Computed values

According to GGA-PBE, Ge1 Ni2 Si1 in Pmc21 ((010)-plane biaxial strain: +0.5%) has a theoretical bandgap of 0.00 eV.
At the AM05 level, Mn3PtNi2Sb3 in P3m1 (-3% biaxial strain in the (0001) plane, other dimensions held) shows a mean density of states in a window of roughly ±0.2 eV centred on E_F of 0.232 states/eV per atom, a spin polarization around the Fermi energy of 87.09 % and a largest local spin magnetic moment μ_spin of 3.531 μ_B.
At the GGA-PBEsol level, In1 Sb1 in P4/mmm (at 1 GPa) (remark: without LO-TO splitting) shows a maximum zone-center phonon frequency (no LO-TO splitting) of 150 1/cm. Experimentally, In1 Sb1 (zincblende, F-43m) at ambient pressure has a highest zone-centre phonon of 179.6 cm⁻¹ (300 K, polarized micro-Raman).
At the PET-OMat-S (machine-learned potential) level, Al6 Cu2 Mo2 Ta1 in Cm shows a G_H of 59.29 GPa, a VRH Young's modulus of 155.4 GPa, a VRH Poisson's ratio of 0.310, a speed of sound (longitudinal, polycrystalline) of 5.687 km s⁻¹, a S-wave velocity of the polycrystalline material of 2.982 km s⁻¹ and a Debye temperature Θ_D from the average sound velocity of 402.8 K.
At the SevenNet-l3i5 (machine-learned potential) level, Cu8 S7 Se1 in P3m1 (remark: without LO-TO splitting) shows a maximum zone-center phonon frequency (no LO-TO splitting) of 314 1/cm.
According to GGA-PBE, Hf1 O8 Zr3 in C222 has a bulk modulus K of 174 GPa.
At the GGA-PBEsol level, calcite-type GaBO3 (uniaxial strain ε = -1% along [1-100]) shows a V/N of 8.6 Å^3/atom. As measured, unstrained GaBO3 (R-3c) has a volume of 8.53 Å³/atom (100 K, diffraction).
At the GGA-PBE level, GeSi2O6 in C2 (+0.75% biaxial strain in the (001) plane) shows a largest Si–ligand distance in the first coordination shell of 1.637 Å and an out-of-plane strain normal to (001) of -0.314 %.
According to GGA-PBE, Ca2 O6 Sn1 Ti1 in P4/mmm (remark: doubtful: it includes the strain energy of another functional's geometry) has an E_form of -2.49 eV per atom.
According to PET-OMat-S (machine-learned potential), Ba1 Cu1 F4 in Cmc21 (uniaxial strain ε = +1% along [100]) has a ΔE vs. the undeformed cell of 0.120 meV/atom and a uniaxial stress σ (positive in tension) of 0.255 GPa.
According to SevenNet-l3i5 (machine-learned potential), In3 Na5 O4 in P2 has a V/N of 20.2 Å^3/atom.
At the vdW-DF-cx level, TiO2(B) in C2/m (+0.75% uniaxial strain along [010]) shows a CBM effective mass of 2.09 m₀. When unstrained TiO2 (anatase, I41/amd) is measured, the electron mass is 1 m_e (smallest effective mass, slightly oxygen-deficient).